When wurtzite Si₀.₅Ge₀.₅ is calculated with GGA-PBE, the lattice parameter a is 3.953 Å, the c is 6.524 Å, the density is 3.788 g/cm^3, the average nearest-neighbor distance is 2.425 Å and the shortest distance between silicon and a neighbouring atom is 2.425 Å. We ran GGA-PBEsol on HfWTi₂Si₄ (Pm, monoclinic) ((001) plane strained biaxially by -1.5%) and found that its lattice parameter a is 4.918 Å, its b lattice parameter is 3.628 Å, its c is 6.560 Å, its density is 8.091 g/cm^3, its average nearest-neighbor distance is 2.455 Å and its shortest bond length from Hf to its first coordination sphere is 2.576 Å. We ran DFT-LDA on ordered CuIn₀.₅Ga₀.₅O₂ (P2/m, monoclinic) (-3% axial strain in the [100] direction) and found that its lattice parameter a is 5.252 Å, its b lattice parameter is 3.135 Å, its c is 5.980 Å, its density is 6.640 g/cm^3, its average nearest-neighbor distance is 1.870 Å and its shortest bond length from In to its first coordination sphere is 2.131 Å. We ran GGA-PBE on MoGeSi (Cmmm) (+2.4% uniaxial strain along [001]) and found that its lattice parameter a is 4.630 Å, its b lattice parameter is 8.043 Å, its c is 4.747 Å, its density is 7.389 g/cm^3, its average nearest-neighbor distance is 2.635 Å and its shortest bond length from Si to its first coordination sphere is 2.585 Å. We ran GGA-PBEsol on Ti₂HfCN₂ (P3m1, trigonal) ((112̄0) plane strained biaxially by -3%) and found that its lattice parameter a is 3.028 Å, its c is 7.260 Å, its density is 8.842 g/cm^3, its average nearest-neighbor distance is 2.088 Å, its shortest bond length from C to its first coordination sphere is 2.089 Å and its longest C–neighbour distance in the first coordination sphere is 2.202 Å. When W4MoCAs4 (P3m1) (-2.25% biaxial strain in the (11-20) plane) is calculated with r²SCAN, the lattice parameter a is 3.193 Å, the c is 16.15 Å, the density is 13.03 g/cm^3, the average nearest-neighbor distance is 2.422 Å, the shortest bond length from As to its first coordination sphere is 2.490 Å and the longest As–neighbour distance in the first coordination sphere is 2.535 Å. We ran r²SCAN on In2O3 (P3121) (-0.5% biaxial strain in the (11-20) plane) and found that its lattice parameter a is 5.351 Å, its c is 7.353 Å, its density is 7.549 g/cm^3, its average nearest-neighbor distance is 2.137 Å, its shortest bond length from O to its first coordination sphere is 2.118 Å and its longest O–neighbour distance in the first coordination sphere is 2.239 Å. As measured, unstrained In2O3 (Ia-3) has a density of 7.2 g/cm³. When HfSi₃C₄ (P3m1, trigonal) is calculated with GGA-PBE, the lattice parameter a is 3.211 Å, the c is 10.66 Å, the density is 5.422 g/cm^3, the average nearest-neighbor distance is 1.929 Å, the shortest bond length from C to its first coordination sphere is 1.862 Å and the longest C–neighbour distance in the first coordination sphere is 2.076 Å. When BaW₆O₁₈ (P6mm, hexagonal) ((0001) plane strained biaxially by +1.5%) is calculated with GGA-PBEsol, the lattice parameter a is 7.528 Å, the c is 7.610 Å, the density is 6.796 g/cm^3, the average nearest-neighbor distance is 1.952 Å, the shortest bond length from O to its first coordination sphere is 1.881 Å and the longest O–neighbour distance in the first coordination sphere is 1.951 Å. When Zr₆TiGeO₁₆ (C2, monoclinic) ((001) plane strained biaxially by -1.2%) is calculated with r²SCAN, the lattice parameter a is 11.49 Å, the b lattice parameter is 4.972 Å, the c is 10.13 Å, the density is 5.825 g/cm^3, the average nearest-neighbor distance is 1.957 Å and the shortest bond length from O to its first coordination sphere is 1.777 Å. We ran GGA-PBEsol on ordered W₀.₂₅Mo₀.₇₅ (Pmma, orthorhombic) (+3.6% axial strain in the [001] direction) and found that its lattice parameter a is 3.119 Å, its b lattice parameter is 4.370 Å, its c is 9.191 Å, its density is 12.50 g/cm^3, its average nearest-neighbor distance is 2.685 Å and its shortest bond length from W to its first coordination sphere is 2.685 Å. We ran GGA-PBEsol on Li2WO4 (Fd-3m) and found that its lattice parameter a is 8.437 Å, its density is 5.789 g/cm^3, its average nearest-neighbor distance is 1.890 Å, its shortest bond length from O to its first coordination sphere is 1.795 Å and its longest O–neighbour distance in the first coordination sphere is 1.795 Å. We ran PBE+D3(BJ) on TiSn₂S₃Se₃ (P3m1, trigonal) ((0001) plane strained biaxially by +2.4%) and found that its lattice parameter a is 3.745 Å, its c is 17.17 Å, its density is 4.923 g/cm^3, its average nearest-neighbor distance is 2.599 Å, its shortest bond length from S to its first coordination sphere is 2.464 Å and its longest S–neighbour distance in the first coordination sphere is 2.610 Å. When ScBiFe2O6 (R3) (spins ferromagnetic) is calculated with GGA-PBE, the lattice parameter a is 5.445 Å, the c is 14.37 Å, the density is 6.233 g/cm^3 and the average nearest-neighbor distance is 2.000 Å. We ran GGA-PBEsol on Co2Ir (I4/mmm) (at 2.5 GPa) and found that its lattice parameter a is 2.596 Å, its c is 10.37 Å, its density is 14.74 g/cm^3, its average nearest-neighbor distance is 2.485 Å, its shortest bond length from Ir to its first coordination sphere is 2.559 Å and its longest Ir–neighbour distance in the first coordination sphere is 2.596 Å. We ran rVV10 on GeAs₂S₂Te₂ (R3m, rhombohedral) (pressure: 1.5 GPa) and found that its lattice parameter a is 3.932 Å, its c is 37.95 Å, its density is 5.312 g/cm^3, its average nearest-neighbor distance is 2.722 Å and its average distance from the As site to its first coordination shell is 2.759 Å. We ran GGA-PBEsol on KEuHfWO₆ (F4̄3m, cubic) and found that its lattice parameter a is 8.022 Å, its density is 8.355 g/cm^3, its average nearest-neighbor distance is 2.137 Å, its shortest bond length from Hf to its first coordination sphere is 2.063 Å and its longest Hf–neighbour distance in the first coordination sphere is 2.063 Å. When Au₁₀InBi (C2, monoclinic) is calculated with GGA-PBEsol, the lattice parameter a is 10.11 Å, the b lattice parameter is 5.031 Å, the c is 9.106 Å, the density is 17.27 g/cm^3, the average nearest-neighbor distance is 2.876 Å and the β angle of the conventional unit cell is 107.8 °. We ran r²SCAN on ordered Ga₀.₅Al₀.₅N (Cm, monoclinic) and found that its lattice parameter a is 11.54 Å, its b lattice parameter is 3.144 Å, its c is 7.453 Å, its density is 4.755 g/cm^3, its average nearest-neighbor distance is 1.902 Å and its β angle of the conventional unit cell is 104.9 °. When Cd₃Be₃S₅Se (P3m1, trigonal) is calculated with r²SCAN, the lattice parameter a is 3.804 Å, the c is 19.28 Å, the density is 4.149 g/cm^3, the average nearest-neighbor distance is 2.243 Å, the shortest bond length from Be to its first coordination sphere is 2.056 Å and the longest Be–neighbour distance in the first coordination sphere is 2.310 Å. We ran GGA-PBEsol on BaCoSO (Cmcm, orthorhombic) (ferromagnetic configuration) and found that its lattice parameter a is 3.895 Å, its b lattice parameter is 12.50 Å, its c is 6.018 Å, its density is 5.538 g/cm^3 and its average nearest-neighbor distance is 2.226 Å. Measurements on BaCoSO (Cmcm) find a = 3.988, b = 12.755, c = 6.107 Å (X-ray powder diffraction, on the paper's own axes). We ran PBE+U on Cs6Fe2O5 (C2/m) and found that its lattice parameter a is 7.543 Å, its b lattice parameter is 12.58 Å, its c is 7.457 Å and its β angle of the conventional unit cell is 95.10 °. When Cd₃SeTe₂ (I4̄m2, tetragonal) is calculated with GGA-PBEsol, the lattice parameter a is 4.507 Å, the c is 18.98 Å, the density is 5.782 g/cm^3, the average nearest-neighbor distance is 2.734 Å, the shortest bond length from Se to its first coordination sphere is 2.670 Å and the longest Se–neighbour distance in the first coordination sphere is 2.670 Å. When Na₂CoNiO₄ (P3̄m1, trigonal) ((0001) plane strained biaxially by +0.8%) is calculated with GGA-PBEsol, the lattice parameter a is 2.938 Å, the c is 10.33 Å, the density is 4.895 g/cm^3, the average nearest-neighbor distance is 2.048 Å, the shortest bond length from O to its first coordination sphere is 1.939 Å and the longest O–neighbour distance in the first coordination sphere is 1.961 Å.